When monoclinic AgVF$_{7}$ in C2/m is calculated with r2SCAN+U, the calculated energy gap is 0.77 eV.
We ran r2SCAN meta-GGA on NaCo₂As₂ in I4/mmm, No. 139 and found that its formation energy from the elements is -0.30 eV/atom.
We ran DFT (PBE) on trigonal Ti$_{8}$N in P$\bar{3}$m1 and found that its crystal density is 4.64 g/cm^3, its energy relative to the most stable decomposition products is 32 meV per atom, its cohesive energy of the solid is 5.69 eV/atom and its total DOS at the Fermi energy is 1.03 per eV per atom.
We ran r2SCAN meta-GGA on tetragonal PaCuPO in P4/nmm and found that its formation energy from the elements is -1.95 eV/atom.
When orthorhombic KAsO$_{2}$ in Pbcm is calculated with r2SCAN meta-GGA, the high-frequency dielectric constant ε$_{∞}$ (r2SCAN) is 3.00.
When trigonal Li$_{2}$SiO$_{3}$ in P3$_{1}$ is calculated with r2SCAN meta-GGA, the V/N is 9.8 A^3/atom. As measured, Li2SiO3 (Cmc21) has a volume of 9.84 Å³/atom (diffraction).
We ran r2SCAN with independent particles and HSE06's gap on trigonal BaLa$_{2}$ThO$_{6}$ in P$\bar{3}$m1 (gap: HSE06, wavelength: 589, thickness: 500) and found that its independent-particle electronic dielectric constant is 4.06.
When hexagonal CaAg$_{3}$Al$_{2}$ in P6/mmm is calculated with r2SCAN meta-GGA, the V/N is 19.7 A^3/atom.
We ran DFT (PBE) on hexagonal GdMgAg in P$\bar{6}$2m and found that its V/N is 24.4 A^3/atom.
We ran r2SCAN+rVV10 on orthorhombic V$_{2}$O$_{3}$F$_{2}$ in Cmmm and found that its crystal density is 3.75 g/cm^3, its energy relative to the most stable decomposition products is 31 meV per atom, its cohesive energy of the solid is 5.74 eV/atom and its total DOS at the Fermi energy is 0.37 per eV per atom.
When trigonal Cs$_{2}$NbVBr$_{6}$ in P$\bar{3}$m1 is calculated with r2SCAN+U+rVV10, the V/N is 31.3 A^3/atom.
When CuB₅S₄ in I-4, No. 82 is calculated with the RPA on the volume (on PBEsol's orbitals), the RPA atomic volume is 11.71 A^3/atom.